Computed values

We ran PET-OMat-S (machine-learned potential) on ZnSiO3 (C2/m) (-0.75% uniaxial strain along [010]) and found that its strain energy is 0.529 meV atom⁻¹ and its uniaxial stress σ (positive in tension) is -2.276 GPa.
We ran PET-MAD-S 1.6 (machine-learned potential) on phosgenite-type Pb2CO3Br2 (at p = 5 GPa) and found that its volume is 18.2 Å³/atom. Measurements on Pb2CO3Br2 (P4/mbm) at ambient pressure find a volume of 19.67 Å³/atom (diffraction).
We ran PBEsol on AuBiO2 (P3m1, No. 156) (remark: doubtful) and found that its reciprocal of the direction-averaged inverse hole effective mass is 1.132 m_0.
We ran SCAN on PbHgSeTe (Pmm2, No. 25) (remark: doubtful: it includes the strain energy of another functional's geometry) and found that its formation enthalpy is -0.17 eV atom⁻¹.
We ran PET-OMat-S (machine-learned potential) on Pt2AuAg (P2/m, No. 10) and found that its volume is 16.5 Å³/atom.
We ran HSE06@PBE on ordered MoS0.75Se1.25 (P3m1, No. 156) and found that its computed smallest valence-to-conduction band gap at the same k-point is 1.438 eV.
When GaBP2 (P3m1, No. 156) is calculated with LDA (remark: doubtful: the gap is so narrow that the bands may be inverted), the reciprocal of the direction-averaged inverse hole effective mass is 0.322 m_0.
When B2NP (R3m, No. 160) (-2.4% (0001) biaxial strain) is calculated with GFN1-xTB (tight binding), the volume is 8.6 Å³/atom.